DFT results

With r2SCAN, against HSE06's band edges, we obtain for the point defect H_{i} in wurtzite BeSe (No. 186) a defect's donor level, below the conduction-band bottom of 2.66 eV, a defect's acceptor level, above the valence-band top of 1.46 eV, a defect's deepest level, from the nearer band edge of 1.46 eV and a formation energy of interstitial H⁺ at the valence-band top of 1.25 eV.

Calculations on Ag2HgGeS4 (Pc) with DFT-r2SCAN yield a density of 5.53 g/cm³, an energy above competing phases of -9 meV/atom and a cohesive energy of 3.04 eV/atom. As measured, Ag2HgGeS4 (orthorhombic) has a density of 5.629 g/cm³ (X-ray density).

Calculations on RuRh3P3 (No. 62) with DFT-r2SCAN yield a volume of 13.9 Å³/atom.

With r2SCAN+U+rVV10, we obtain for CoHPO3 (No. 148) a calculated band gap of 3.11 eV.

With DFT-r2SCAN, we obtain for the (010) surface of Li4Sr2CaSi2N6 (Cm) a surface energy of 0.95 J/m2.

Calculations on InNHCl (No. 14) with HSE06+D3 yield a volume of 15.4 Å³/atom.

Calculations on M-fergusonite SmTaO4 with G0W0@r2SCAN (remark: 4f levels left out) yield a calculated excess of the least direct gap over the band gap by G0W0, before the exciton of 0.17 eV.

Calculations on ZrW2 (No. 227) with DFT-r2SCAN yield a volume of 18.5 Å³/atom. Measurements on ZrW2 (Fd-3m) find a volume of 18.40 Å³/atom (diffraction).

With DFT-r2SCAN, we obtain for K10NaLa9H2O18 (No. 12) a volume of 18.6 Å³/atom.

Calculations on RbSr2Mo2O8(OH)·H2O (No. 8) with DFT-r2SCAN yield a formation energy of -2.24 eV/atom.

With DFT-r2SCAN, we obtain for NiCu2Al3 (No. 160) a net magnetic moment of 0.00 μB/atom.

Calculations on InAl15C4O16 (No. 6) with DFT-r2SCAN yield a volume of 12.8 Å³/atom.

Calculations on Li5Ru4O12 (No. 10) with DFT-HSE06 yield a calculated band gap of 1.72 eV.

Calculations on InGaSe3 (No. 160) with r2SCAN+rVV10 yield a bulk modulus of 37 GPa.

Calculations on Fe2Pt3Al (No. 12) with DFT-r2SCAN yield a volume of 14.0 Å³/atom.

Calculations on InAs3O6 (P21) with DFT-HSE06 yield a calculated band gap of 4.12 eV.